According to DFT-PBEsol, Fe replacing Mn (15-fold site) in Mn5Si3 in P63/mcm (1 out of 20) has a unit-cell edge length a of 6.659 angstrom, a c-axis length of 4.525 angstrom, an average distance from the dopant site to its 15 nearest neighbors of 2.654 angstrom and a ΔV/V (per-atom volumes) of -0.132 %.

According to DFT-r2SCAN, CaAg2Zn2 in I4/mmm has a unit-cell edge length a of 4.225 angstrom, a c-axis length of 11.20 angstrom, a mass per unit volume of 6.422 g cm⁻³, a mean distance to the closest neighbouring atom of 2.679 angstrom and a shortest interatomic distance of 2.449 angstrom.

At the DFT-r2SCAN level, W substituting for Pd (next to 5 Pd and 5 Ti) in Ti3Pd5 in P4/mmm (1 in 20) shows a unit-cell edge length a of 3.269 angstrom, a c-axis length of 11.54 angstrom, an average distance from the dopant site to its 10 nearest neighbors of 2.761 angstrom and a ΔV/V (per-atom volumes) of 0.396 %.

According to DFT-r2SCAN, Mn replacing Cu in Cu3TaS3Te in R3m (1 out of 12) has a unit-cell edge length a of 8.101 angstrom, a c-axis length of 9.400 angstrom, an average distance from the dopant site to its 6 nearest neighbors of 2.610 angstrom and a ΔV/V (per-atom volumes) of 0.770 %.

At the DFT-r2SCAN level, ordered Sc0.75Ga0.25N in Cmmm shows a unit-cell edge length a of 6.233 angstrom, a lattice parameter b of 8.995 angstrom and a c-axis length of 3.142 angstrom.

According to DFT-r2SCAN, C replacing As (site 3 of 4) in InGa2As3 in Pmm2 (8.33% C-doped) has a unit-cell edge length a of 4.018 angstrom, a lattice parameter b of 12.14 angstrom, a c-axis length of 5.748 angstrom, an average distance from the dopant site to its 4 nearest neighbors of 2.060 angstrom and a ΔV/V (per-atom volumes) of -4.996 %.

At the DFT-r2SCAN level, Se replacing S (3-fold site) in Chevrel-phase Mo6TlS8 (1 out of 16) shows a unit-cell edge length a of 9.334 angstrom, a c-axis length of 11.79 angstrom, an average distance from the dopant site to its 3 nearest neighbors of 2.503 angstrom and a ΔV/V (per-atom volumes) of 1.142 %.

According to DFT-r2SCAN, BaAg2AlSe4 in I222 has a unit-cell edge length a of 7.047 angstrom, a lattice parameter b of 7.217 angstrom and a c-axis length of 8.173 angstrom.

At the DFT-r2SCAN level, Sn replacing Al (site 3 of 4) in Al4Hf2ZrC6 in R3m (1 out of 16) shows a unit-cell edge length a of 3.328 angstrom, a c-axis length of 49.27 angstrom, an average distance from the dopant site to its 4 nearest neighbors of 2.173 angstrom and a ΔV/V (per-atom volumes) of 1.034 %.

According to HSE06+D3, LiH4PCO3 in P21/c has a unit-cell edge length a of 9.202 angstrom, a lattice parameter b of 4.560 angstrom, a c-axis length of 9.254 angstrom, a mass per unit volume of 1.757 g cm⁻³, a mean distance to the closest neighbouring atom of 1.278 angstrom and a β (conventional cell) of 96.91 °. In experiments on LiH4PCO3 (P21/c), a = 9.267, b = 4.604, c = 9.384 Å (single crystal, 85 K, single-crystal X-ray diffraction, on the paper's own axes).

At the DFT-HSE06 level, Pb replacing Si (site 2 of 3) in monocalcium silicate-walstromite (1 out of 6) shows a unit-cell edge length a of 6.858 angstrom, a lattice parameter b of 6.838 angstrom, a c-axis length of 9.385 angstrom, an average distance from the dopant site to its 4 nearest neighbors of 2.037 angstrom and a ΔV/V (per-atom volumes) of 4.375 %.

At the DFT-PBEsol level, SnPt2STe4Se in Cm shows a unit-cell edge length a of 20.53 angstrom, a lattice parameter b of 3.978 angstrom, a mass per unit volume of 8.537 g cm⁻³, a mean distance to the closest neighbouring atom of 2.596 angstrom, a β (conventional cell) of 90.99 ° and an average bond length from Pt to its 6 closest atoms of 2.615 angstrom.

At the DFT-r2SCAN level, Cu8As in I4/mmm shows a unit-cell edge length a of 7.677 angstrom, a c-axis length of 3.671 angstrom, a mass per unit volume of 8.954 g cm⁻³, a mean distance to the closest neighbouring atom of 2.527 angstrom and a shortest interatomic distance of 2.504 angstrom.

According to DFT-r2SCAN, Ti replacing Sc (next to 3 As, 3 Ga and 2 Sc) in Sc10Ga3As3 in P-62m (10% Ti-doped) has a unit-cell edge length a of 7.900 angstrom, a c-axis length of 5.810 angstrom, an average distance from the dopant site to its 8 nearest neighbors of 2.819 angstrom and a ΔV/V (per-atom volumes) of -2.449 %.

At the DFT-r2SCAN level, Ge substituting for Al (next to 8 Al and 4 Mg) in MgAl2 in Fddd (1 in 16) shows a unit-cell edge length a of 5.883 angstrom, a lattice parameter b of 5.883 angstrom, a c-axis length of 24.79 angstrom, an average distance from the dopant site to its 12 nearest neighbors of 2.925 angstrom and a ΔV/V (per-atom volumes) of 0.203 %.

According to DFT-r2SCAN, Li replacing Cu (site 1 of 2) in Cu3SbSe4 in I-42m (1 out of 12) has a unit-cell edge length a of 5.682 angstrom, a c-axis length of 11.31 angstrom, an average distance from the dopant site to its 4 nearest neighbors of 2.525 angstrom and a ΔV/V (per-atom volumes) of 0.789 %.

At the DFT-r2SCAN level, Sc3ZrPd2 in P4/mmm shows a unit-cell edge length a of 3.325 angstrom, a c-axis length of 10.77 angstrom, a mass per unit volume of 6.125 g cm⁻³, a mean distance to the closest neighbouring atom of 2.905 angstrom and a shortest interatomic distance of 2.832 angstrom.

At the r²SCAN+D3(BJ) level, SbP5 in Cm shows a unit-cell edge length a of 13.08 angstrom, a lattice parameter b of 3.500 angstrom and a c-axis length of 5.657 angstrom.

According to r²SCAN+D3(BJ), ZrSn2Se6 in P-3m1 has a unit-cell edge length a of 3.812 angstrom and a c-axis length of 18.66 angstrom.

At the DFT-r2SCAN level, VHf2TaC4 in R-3m shows a unit-cell edge length a of 3.171 angstrom and a c-axis length of 30.88 angstrom.

According to DFT-r2SCAN, PtAg5 in P-6m2 has a unit-cell edge length a of 2.847 angstrom and a c-axis length of 14.36 angstrom.

According to DFT-r2SCAN, Ga6P2As3Sb in Pm has a unit-cell edge length a of 6.954 angstrom, a lattice parameter b of 4.012 angstrom and a c-axis length of 9.808 angstrom.

At the DFT-PBEsol level, Zn replacing Mn (next to 4 Co and 4 Mn) in Mn2CoSn in F-43m (1 out of 16) (remark: doubtful: the cells may be in different spin or electronic states, so their differences needn't come from the stated change) shows a unit-cell edge length a of 5.957 angstrom, an average distance from the dopant site to its 8 nearest neighbors of 2.612 angstrom and a ΔV/V (per-atom volumes) of 2.047 %.

At the DFT-r2SCAN level, Bi replacing Sn (site 2 of 3) in La2Pt3AgSn4 in P-4m2 (1 out of 16) shows a unit-cell edge length a of 4.629 angstrom, a c-axis length of 10.84 angstrom, an average distance from the dopant site to its 4 nearest neighbors of 2.771 angstrom and a ΔV/V (per-atom volumes) of 0.743 %.